Simulation summary

According to TM, Nb (Pm-3n) has a calculated band gap of 0.00 eV. Measurements on Nb (phase not stated) find a band gap of 0 eV (a metal, no gap). According to r2SCAN meta-GGA, CrInCaF6 (P312) has a calculated band gap of 2.97 eV. According to TASK, bct silicon (I4/mmm) has a calculated band gap of 0.53 eV. When Si (phase not stated) is measured, the band gap is 1.12 eV (indirect, intrinsic). According to r2SCAN+rVV10, gamma-germanium telluride (Pnma) (+2% isotropic strain within the (001) plane) has a calculated band gap of 0.59 eV. Experimentally, unstrained GeTe (distorted rock salt, R3m) has a band gap of 0.6 eV. According to HSE06 hybrid DFT, CrCu2ScN (P4/mmm) has a calculated band gap of 0.00 eV. At the r2SCAN meta-GGA level, SnGe3Si6 (Imm2) (-1.5% isotropic strain within the (100) plane) (remark: doubtful: the gap is so narrow that the bands may be crossed or inverted) shows a calculated band gap of 0.08 eV. According to HSE06 hybrid DFT, Ag3LiCs2Cl4I2 (P1) has a calculated band gap of 3.85 eV. At the vdW-DF3-opt2 level, SnHg3SeTe3 (R3m) shows a calculated band gap of 0.00 eV. According to WC, Pb3CaSe4 (Cmmm) has a calculated band gap of 0.54 eV. At the HSE06 hybrid DFT level, ScGa2AsS3 (Cm) shows a calculated band gap of 1.80 eV. At the HSE06+D3(BJ) level, BaBi2O4 (C2/m) (at 4.5 GPa) shows a calculated band gap of 3.45 eV. At the HSE06 hybrid DFT level, tricalcium tungstate (P21/c) (+1.5% [100]/[010] shear strain) shows a calculated band gap of 4.70 eV. Measurements on unstrained Ca3WO6 (P21/c) find a band gap of 3.6 eV (powder, diffuse reflectance). At the r2SCAN meta-GGA level, CdPtSn2O6 (Cmmm) shows a calculated band gap of 0.00 eV. At the RS-DDH level, AlBAs2 (P-4m2) (+1.5% equibiaxial strain in (001), other strain components zero) shows a calculated band gap of 1.19 eV. According to LC-ωPBE, Sc3AlN4 (Pm-3m) (at 4 GPa) has a calculated band gap of 6.29 eV. At the HSE12 level, Zn2GaFe3 (P6/mmm) (keeping the Fe3GaSn2 lattice) shows a calculated band gap of 0.00 eV.